Ni₃Sb (space group I4/mmm) / r2SCAN / largest site-resolved magnetic moment 0.18 μ_B / magnetisation μ0M 0.00 T / magnitude of the spin polarization at the Fermi level 5 %
KMo6S8 (space group R-3) / r2SCAN / largest site-resolved magnetic moment 0.12 μ_B / magnitude of the spin polarization at the Fermi level 40 %
LiMoN₂ (space group R3m) / r2SCAN (remark: the magnetic order is undecided) / largest site-resolved magnetic moment 0.12 μ_B / magnetisation μ0M 0.09 T / magnitude of the spin polarization at the Fermi level 32 % / lowest energy among non-FM spin configurations, referenced to FM 1.6 meV per magnetic atom
BrCrS (space group F-43m) / r2SCAN+rVV10 / largest site-resolved magnetic moment 2.81 μ_B / magnetisation μ0M 0.53 T / lowest energy among non-FM spin configurations, referenced to FM 1 meV per magnetic atom; vs expt.: BrCrS (orthorhombic FeOCl-type, Pmmn): ordered moment 3.09 μB (for Cr, 1.8 K, neutron powder diffraction); BrCrS (orthorhombic layered van der Waals, Pmmn): saturation moment per atom 0.9167 μB (single crystal, in a saturating field, magnetization)
Co₃NRh (space group Pm-3m) / r2SCAN / largest site-resolved magnetic moment 1.79 μ_B / magnetisation μ0M 1.44 T / magnitude of the spin polarization at the Fermi level 85 % / lowest energy among non-FM spin configurations, referenced to FM 86 meV per magnetic atom
Y3Ni (space group Pnma) / r2SCAN / largest site-resolved magnetic moment 0.08 μ_B / magnetisation μ0M 0.08 T / magnitude of the spin polarization at the Fermi level 3 % / lowest energy among non-FM spin configurations, referenced to FM 7 meV per magnetic atom
K₂P₂Re (space group Ibam) / r2SCAN+rVV10 (remark: the magnetic order is undecided) / largest site-resolved magnetic moment 0.17 μ_B / magnetisation μ0M 0.03 T / magnitude of the spin polarization at the Fermi level 73 % / lowest energy among non-FM spin configurations, referenced to FM 10 meV per magnetic atom
Th2CoIrSi2 (space group Cm) / r2SCAN / largest site-resolved magnetic moment 0.81 μ_B / magnetisation μ0M 0.00 T / magnitude of the spin polarization at the Fermi level 0.0 % / lowest energy among non-FM spin configurations, referenced to FM -11 meV per magnetic atom
Co₂Ge₂Li₃ (space group R-3m) / r2SCAN / largest site-resolved magnetic moment 0.96 μ_B / magnetisation μ0M 0.00 T / magnitude of the spin polarization at the Fermi level 0.0 % / lowest energy among non-FM spin configurations, referenced to FM -20 meV per magnetic atom
MgTcB4 (space group Pbam) / r2SCAN (remark: the magnetic order is undecided) / largest site-resolved magnetic moment 0.15 μ_B / magnetisation μ0M 0.04 T / magnitude of the spin polarization at the Fermi level 11 % / lowest energy among non-FM spin configurations, referenced to FM 1 meV per magnetic atom
HfO₂₅Ta₁₀ (space group P-4m2) / r2SCAN (remark: the magnetic order is undecided) / largest site-resolved magnetic moment 0.29 μ_B / magnetisation μ0M 0.07 T / magnitude of the spin polarization at the Fermi level 54 % / lowest energy among non-FM spin configurations, referenced to FM 0.0 meV per magnetic atom
Ge₄Pa₂Pd₃ (space group P-1) / r2SCAN / largest site-resolved magnetic moment 0.79 μ_B / magnetisation μ0M 0.00 T / magnitude of the spin polarization at the Fermi level 0.0 %
K2BeVF6 (space group Fm-3m) / r2SCAN+U (remark: the magnetic order is undecided) / largest site-resolved magnetic moment 2.28 μ_B / magnetisation μ0M 0.30 T / lowest energy among non-FM spin configurations, referenced to FM 0.0 meV per magnetic atom
B₂EuNaPt₆ (space group P6/mmm) / r2SCAN (remark: the magnetic order is undecided) / largest site-resolved magnetic moment 6.64 μ_B / magnetisation μ0M 0.00 T / magnitude of the spin polarization at the Fermi level 0.0 % / lowest energy among non-FM spin configurations, referenced to FM -3 meV per magnetic atom
FeO₄Sb₂ (space group P4₂/mbc) / r2SCAN / largest site-resolved magnetic moment 3.41 μ_B / magnetisation μ0M 0.00 T / lowest energy among non-FM spin configurations, referenced to FM -18 meV per magnetic atom; vs expt.: ordered moment 3.8 μB (for Fe, 4.2 K)
GeMnZr (space group Pnma) / r2SCAN / largest site-resolved magnetic moment 3.46 μ_B / magnetisation μ0M 0.00 T / magnitude of the spin polarization at the Fermi level 0.0 % / lowest energy among non-FM spin configurations, referenced to FM -47 meV per magnetic atom
Al₂NiZr₅ (space group I4/mcm) / r2SCAN+rVV10 (remark: the magnetic order is undecided) / largest site-resolved magnetic moment 0.31 μ_B / magnetisation μ0M 0.18 T / magnitude of the spin polarization at the Fermi level 4 % / lowest energy among non-FM spin configurations, referenced to FM 2 meV per magnetic atom
BiIMnSe₂ (space group C2/m) / r2SCAN+rVV10 / largest site-resolved magnetic moment 4.41 μ_B / magnetisation μ0M 0.00 T / lowest energy among non-FM spin configurations, referenced to FM -25 meV per magnetic atom
As₂BaCuTi (space group I-4m2) / r2SCAN / largest site-resolved magnetic moment 0.61 μ_B / magnetisation μ0M 0.08 T / magnitude of the spin polarization at the Fermi level 64 % / lowest energy among non-FM spin configurations, referenced to FM 0.0 meV per magnetic atom
HgTa2S4 (space group R-3m) / r2SCAN (remark: the magnetic order is undecided) / largest site-resolved magnetic moment 0.21 μ_B / magnetisation μ0M 0.08 T / magnitude of the spin polarization at the Fermi level 0.0 % / lowest energy among non-FM spin configurations, referenced to FM 1 meV per magnetic atom
InLiTi₂ (space group I4/mmm) / r2SCAN (remark: the magnetic order is undecided) / largest site-resolved magnetic moment 0.99 μ_B / magnetisation μ0M 0.00 T / magnitude of the spin polarization at the Fermi level 0.0 % / lowest energy among non-FM spin configurations, referenced to FM -1 meV per magnetic atom
B₄MgMn₂ (space group Immm) / r2SCAN / largest site-resolved magnetic moment 2.59 μ_B / magnetisation μ0M 0.00 T / magnitude of the spin polarization at the Fermi level 0.0 % / lowest energy among non-FM spin configurations, referenced to FM -19 meV per magnetic atom
Fe₃Si (space group Pm-3m) / r2SCAN / largest site-resolved magnetic moment 2.65 μ_B / magnetisation μ0M 1.90 T / magnitude of the spin polarization at the Fermi level 5 % / lowest energy among non-FM spin configurations, referenced to FM 131 meV per magnetic atom; vs expt.: Fe3Si (DO3, Fm-3m): ordered moment 2.23 μB (for Fe, D site, 8 nearest Fe neighbours, neutron diffraction); Fe3Si (Fm-3m): saturation magnetisation 1.24 T
Nb₃PdV₄ (space group Im-3m) / r2SCAN+rVV10 / largest site-resolved magnetic moment 0.85 μ_B / magnetisation μ0M 0.00 T / magnitude of the spin polarization at the Fermi level 0.0 % / lowest energy among non-FM spin configurations, referenced to FM -30 meV per magnetic atom